Calculated properties

Calculations on hexagonal TaRuGe [P$\bar{6}$m2] with HSE06 yield a c$_{13}$ of 103.4 GPa, a c$_{33}$ of 452.0 GPa, a c$_{44}$ of 72.49 GPa, a Poisson's ratio (Voigt–Reuss–Hill average) of 0.320, a v$_L$ (polycrystal) of 5.415 km/s and a transverse wave speed c$_T$ in a polycrystalline solid of 2.787 km/s.
Calculations on orthorhombic AgAlSeTe [I2$_1$2$_1$2$_1$] with PBEsol (remark: without LO-TO splitting) yield a top zone-centre optical mode of 338 1/cm.
With LDA, we obtain for trigonal ordered Ba$_{0.5}$Ca$_{0.5}$CuZn [P$\bar{3}$m1] a formation enthalpy of -0.12 eV/atom.
With PBEsol+SOC, we obtain for Zr3Al [P63/mmc] a mean density of states in a window of roughly ±0.2 eV centred on E$_F$ of 0.873 states/eV per atom.
With PBE0, we obtain for tetragonal GdAsO$_4$ [I4$_1$/amd] a lowest zone-centre optic mode frequency (negative when imaginary) of 100.4 1/cm.
With HSE12+SOC, we obtain for HfPtNiZn [F-43m] (+2% biaxial strain in the (111) plane) a calculated VBM–CBM gap of 0.00 eV.
Calculations on monoclinic ordered Al$_{0.75}$Ga$_{0.25}$P$_{0.5}$Sb$_{0.5}$ [C2] with PBEsol yield a cell volume per atom of 24.3 A^3/atom.
Calculations on Cd2Zn2S3Se [P3m1] with MS1 (remark: doubtful: it includes the strain energy of another functional's geometry) yield a formation enthalpy of -0.65 eV/atom.
With optB88-vdW, we obtain for cubic Ni$_2$In [Fd$\bar{3}$m] a cell volume per atom of 14.1 A^3/atom. As measured, Ni2In (P63/mmc) has a volume of 12.97 Å³/atom (diffraction).
Calculations on tetragonal B$_2$AsN [P$\bar{4}$m2] (at 4 gigapascals) with B3PW91 yield a calculated direct gap E$_g$,dir of 1.199 eV.
With r2SCAN, we obtain for GeSi9C2 [Pmm2] (+0.8% uniaxial strain along [100]) (remark: without LO-TO splitting) a top zone-centre optical mode of 626 1/cm.
With r2SCAN, we obtain for V [Im-3m] (-1.5% uniaxial strain along [111]) a calculated VBM–CBM gap of 0.00 eV. As measured, unstrained V (Im-3m) has a band gap of 0 eV (a metal, no gap).
Calculations on triclinic LiI$_2$ [P$\bar{1}$] with PBEsol yield a lowest zone-centre optic mode frequency (negative when imaginary) of 12.05 1/cm, an average ε$_∞$ of 5.258 and an orientationally averaged refractive index in the long-wavelength limit of 2.293.
Calculations on rhombohedral BaB$_2$PbO$_6$ [R$\bar{3}$] with PBEsol (remark: without LO-TO splitting) yield a top zone-centre optical mode of 1199 1/cm.
Calculations on D019 WIr$_3$ with PBEsol yield a mean density of states in a window of roughly ±0.2 eV centred on E$_F$ of 0.519 states/eV per atom.
Calculations on orthorhombic B$_5$N$_3$PAs [Imm2] with r²SCAN+SOC yield a cell volume per atom of 8.3 A^3/atom.
With PBEsol, we obtain for In3Al3As4Sb2 [Cm] a Hill-averaged shear modulus G$_H$ of 27.85 GPa, a Hill Young's modulus E$_H$ of 71.76 GPa, a Poisson's ratio (Voigt–Reuss–Hill average) of 0.288, an empirical Vickers hardness estimate of 4.205 GPa, a v$_L$ (polycrystal) of 4.377 km/s and a transverse wave speed c$_T$ in a polycrystalline solid of 2.387 km/s.
Calculations on orthorhombic Y$_2$Au$_2$Ga [Cmmm] with LDA yield a cell volume per atom of 20.8 A^3/atom.
Calculations on orthorhombic Hf$_2$ZrGa$_3$Al$_6$ [Fmmm] (at 2 gigapascals) with PBEsol yield a calculated VBM–CBM gap of 0.00 eV.
Calculations on orthorhombic HfSi$_2$GeO$_8$ [Cmm2] (at 1.5 gigapascals) with DD-r²SCANH yield a calculated VBM–CBM gap of 5.98 eV.
Calculations on orthorhombic CsKAgSb [Ama2] with LDA (remark: doubtful: it includes the strain energy of another functional's geometry) yield a formation enthalpy of -0.36 eV/atom.
Calculations on CdCN2 [R-3m] with PET-OMat-S (machine-learned potential) (remark: without LO-TO splitting) yield a top zone-centre optical mode of 2027 1/cm.
Calculations on tetragonal ordered Zn$_{0.5}$Cd$_{0.5}$S [P$\bar{4}$m2] with LDA yield a cell volume per atom of 21.4 A^3/atom.
With N12-SX, we obtain for rhombohedral CaAl$_2$As$_2$ [R$\bar{3}$m] a calculated direct gap E$_g$,dir of 1.746 eV and a harmonic mean of the directional hole effective masses of 0.195 m_e.
Calculations on cubic Li [Im$\bar{3}$m] (-2.4% axial strain in the [001] direction) with HISS yield a mean density of states in a window of roughly ±0.2 eV centred on E$_F$ of 0.396 states/eV per atom, an average electron speed at the Fermi level of 10.33 10⁵ m/s, an E(ε) − E(0) of -0.434 meV atom⁻¹ and a tension-positive uniaxial stress of 0.018 GPa.
With r2SCAN, we obtain for hexagonal AlNi$_2$Cu$_3$ [P6/mmm] a formation enthalpy of 0.02 eV/atom.
With r2SCAN, we obtain for tetragonal ordered MoGe$_{0.5}$Si$_{1.5}$ [P4/mmm] a calculated density of 7.007 g/cm³, an average nearest-neighbor distance of 2.596 angstrom, a unit-cell edge length a of 4.572 angstrom, a unit-cell parameter c of 7.910 angstrom and a mean distance d$_{avg}$ of the 10 nearest atoms from the Mo site of 2.634 angstrom.
Calculations on orthorhombic ordered PbSnS$_{1.5}$Te$_{0.5}$ [Amm2] with LDA yield a lowest zone-centre optic mode frequency (negative when imaginary) of -41.07 1/cm.
Calculations on Ti2ZrVGe2 [P-4m2] with PBEsol yield a mean density of states in a window of roughly ±0.4 eV centred on E$_F$ of 0.822 states/eV per atom, a maximum zone-centre vibrational frequency of the computational cell of 320.5 1/cm and an E$_{mix}$ (ref. TiVGe and TiZrGe, both P4/nmm) of 33.77 meV atom⁻¹.
Calculations on orthorhombic HfGe$_2$ [Cmcm] ((001) in-plane biaxial strain of +0.75%) with HISS yield a calculated VBM–CBM gap of 0.00 eV. Experiment gives unstrained HfGe2 (Cmcm) a band gap of 0 eV (a metal, no gap).
With WC, we obtain for monoclinic TaWAl$_2$ [Pm] a mean density of states in a window of roughly ±0.2 eV centred on E$_F$ of 0.395 states/eV per atom and an average electron speed at the Fermi level of 5.304 10⁵ m/s.
With PBEsol, we obtain for tetragonal Co$_2$Pt$_2$NiAl [P4mm] a formation enthalpy of -0.24 eV/atom.